orthorhombic SnI2 (#59) by rev-vdW-DF2 → mean atomic volume 41 Å³/atom
Na2Sm3O(BO3)3 (P1) by r²SCAN → mean atomic volume 13 Å³/atom
tetragonal KVWO6 (#76) by r²SCAN → mean atomic volume 15 Å³/atom
orthorhombic ScAgBe4 (#65) by r²SCAN → mean atomic volume 12 Å³/atom
triclinic CuSb5S8 (#2) by r2SCAN+rVV10 → mean atomic volume 24 Å³/atom
orthorhombic PtZnSi (#62) by r²SCAN → mean atomic volume 16 Å³/atom
rhombohedral BaTeCl6 (#148) by r2SCAN+rVV10 → mean atomic volume 30 Å³/atom
monoclinic CsKHfO3 (#9) by r²SCAN → mean atomic volume 20 Å³/atom
orthorhombic Li3NbO4 (#31) by r2SCAN+rVV10 → mean atomic volume 11 Å³/atom; vs observed: Li3NbO4 (C2/m): volume = 9.39 Å³/atom (20 K, diffraction)
hexagonal Ti3OsIr2Ga3 (#189) by r²SCAN → mean atomic volume 15 Å³/atom
rhombohedral NaGeAs (#160) by r2SCAN+rVV10 → mean atomic volume 23 Å³/atom
Li4Zn5Si3 (Pmm2) by r2SCAN+rVV10 → mean atomic volume 14 Å³/atom